Simulation summary

Calculations on Ni2PdPtSi4 [#6] with LDA yield an electronic DOS in a window of about ±0.4 eV centered on the Fermi energy of 0.256 states/eV per atom.
Calculations on a Ta dopant on a Zr site in MoZrS4 [#160] (site fraction 1/4) with r2SCAN+D3(BJ) yield an energy of substitution of 1.02 eV.
With PBEsol, we obtain for a Cu2NiPt(0 1 0) slab [#12] (6.6 Å thick film) an electronic DOS in a window of about ±0.2 eV centered on the Fermi energy of 0.983 states/eV per atom, a spin polarization P close to the Fermi level of -29.78 % and a largest atomic spin magnetic moment of 0.621 μB.
In the lab, Ta3N5 (orthorhombic, Cmcm) shows an ionisation energy of 6.2 eV (nanostructure, UPS). With LDA, we obtain for an orthorhombic Ta3N5(0 0 1) slab (20.7 Å thick film) a valence band maximum below the vacuum level of 5.17 eV.
With HSE06, we obtain for ordered Hf0.25Zr0.75O2 [#1] a computed bandgap energy of 5.26 eV.
Calculations on MnCoBa2O5 [#123] with PET-OMat-S (machine-learned potential) yield a stiffness matrix element C11 of 199.6 GPa, a stiffness matrix element C12 of 29.85 GPa, a stiffness matrix element C13 of 54.98 GPa, a stiffness matrix element C33 of 169.7 GPa, a stiffness matrix element C44 of 59.60 GPa and a frequency of the highest optical mode at Γ in the computed cell of 498.1 cm⁻¹.
Calculations on the (010) surface of Ti2Ni2GeSi [P21/m] (7.3 Å film) with r2SCAN yield an electronic DOS in a window of about ±0.2 eV centered on the Fermi energy of 0.896 states/eV per atom.
With LDA, we obtain for a thin (0001)-oriented layer of Hg3Li (thickness ~7 Å, Zn replacing the outermost Hg atoms) (remark: doubtful) an electronic DOS in a window of about ±0.2 eV centered on the Fermi energy of 0.468 states/eV per atom.
Calculations on a neutral H interstitial in NbTi3O8 [Cmmm] (24-atom cell, from the pure elements) with SevenNet-0 (machine-learned potential) yield a defect formation energy of 0.39 eV.
In the lab, SiC (phase not stated) shows a mean surface energy of 2.8 J/m² (ceramic). With MEAM (force field), we obtain for a SiC(11-20) slab [#187] (9.3 Å thick film) a γ_surf of 3.33 J/m^2.
With MS2, we obtain for a freestanding sheet of 2H-WTe2 [#194] (3-layer) a CBM depth below vacuum of 3.78 eV.
Calculations on an ordered NbAs0.5P0.5(0 1 0) slab [#44] (3.4 Å thick film) with PBEsol yield a CBM depth below vacuum of 4.86 eV.
Calculations on ScInN2 [C2/m] with PBE yield a cell length a of 10.80 Å, a lattice parameter b of 3.264 Å, a lattice parameter c of 5.630 Å, a ρ_calc of 6.364 g/cm^3, a mean NN distance of 2.276 Å and a cell angle beta (conventional cell) of 99.23 degrees.
With PBEsol, we obtain for TaVC2 [#166] an electronic DOS in a window of about ±0.2 eV centered on the Fermi energy of 0.413 states/eV per atom and an average vF of 4.880 10⁵ m/s.
Calculations on a Sb dopant on a Se site (next to 2 Hf and 1 Pt) in PtHfS2Se2 [#6] (site fraction 1/8) with vdW-DF-C09 (remark: doubtful: it includes the strain energy of another functional's geometry) yield an energy of substitution of 1.43 eV.
Calculations on a neutral Ga vacancy in GaInAlPSb2 [#4] (calculated in a cell of 24 atoms) with LDA yield a computed HOMO-LUMO gap of 0.000 eV.
Calculations on a TiSi(1 0 0) slab [#65] (3.6 Å thick film) with r2SCAN yield a γ_surf of 1.65 J/m^2.
Calculations on Mo2WC3 [#8] with PBEsol yield a ΔEf of -0.23 eV/atom.
With PET-OMat-S (machine-learned potential), we obtain for CrTi3CN3 [#8] a ΔEf of -1.25 eV/atom.
Calculations on a Ga dopant on a Sn site in SnSi5Ge6 [#5] (site fraction 1/4) with LDA (remark: doubtful: it includes the strain energy of another functional's geometry) yield an energy of substitution of -0.18 eV.
Calculations on a neutral Nb antisite on the Te site (next to 2 Nb and 1 W) in a sheet of NbWTe4 (calculated in a cell of 36 atoms) with PBEsol (remark: doubtful) yield a work function φ of 4.85 eV.
With PBE, we obtain for VHfSe4 [#12] an electronic DOS in a window of about ±0.2 eV centered on the Fermi energy of 0.447 states/eV per atom, a spin polarization P close to the Fermi level of 70.51 % and a largest atomic spin magnetic moment of 1.608 μB.
Calculations on a neutral Si interstitial in Zr3HfSi4S4 [#107] (24-atom cell, chemical potentials of the pure elements) with r2SCAN+rVV10 (remark: doubtful: it includes the strain energy of another functional's geometry) yield a defect formation energy of 5.12 eV.
With TPSS, we obtain for a neutral Nb-on-Ta antisite in TaNbN2 [P-6m2] (48-atom cell, from the pure elements) (remark: doubtful: it includes the strain energy of another functional's geometry) a defect formation energy of -0.22 eV.
With PBEsol, we obtain for Al substituting for Ge in A15 Nb3Ge [Pm-3n] (1 in 8) (remark: doubtful) an electronic DOS in a window of about ±0.4 eV centered on the Fermi energy of 1.049 states/eV per atom.
Calculations on a thin (0001)-oriented layer of In3Ni2 (thickness ~11 Å, Ag replacing the outermost In atoms) with PBEsol yield a mean NN distance of 2.518 Å, a geometric thickness (center to center of the outermost atoms) of 8.799 Å and a nearest-neighbour distance from a substitution site to the rest of the slab of 2.524 Å.
Calculations on MoSTe [P63mc] with r2SCAN yield a computed bandgap energy of 0.45 eV.
With MACE-MPA-0 (machine-learned potential), we obtain for an As dopant on a Si site (next to 4 Pd and 2 Pt) in PdPtSi2 [#99] (site fraction 1/16) an energy of substitution of 0.88 eV.
With PBEsol, we obtain for a neutral Li antisite on the Ag site in ZnAgLi6 [#166] (32-atom cell, chemical potentials of the pure elements) a defect formation energy of 0.60 eV.
Measurements on V2MgO6 (C2/m) find a = 9.296, b = 3.5, c = 6.741 Å (monoclinic brannerite-type, powder XRD, on the paper's own axes). With PBEsol, we obtain for V2MgO6 [#12] a cell length a of 9.872 Å, a lattice parameter b of 3.460 Å, a lattice parameter c of 7.001 Å, a ρ_calc of 3.116 g/cm^3, a mean NN distance of 1.737 Å and a cell angle beta (conventional cell) of 98.07 degrees.
Calculations on a (010) film of PtSi (about 7 Å thick) with LDA yield an electronic DOS in a window of about ±0.2 eV centered on the Fermi energy of 0.380 states/eV per atom.
With PBEsol, we obtain for a Bi2O2S(1 0 0) slab [#139] (3.8 Å thick film) a computed lowest direct band-gap energy E_dir of 1.659 eV.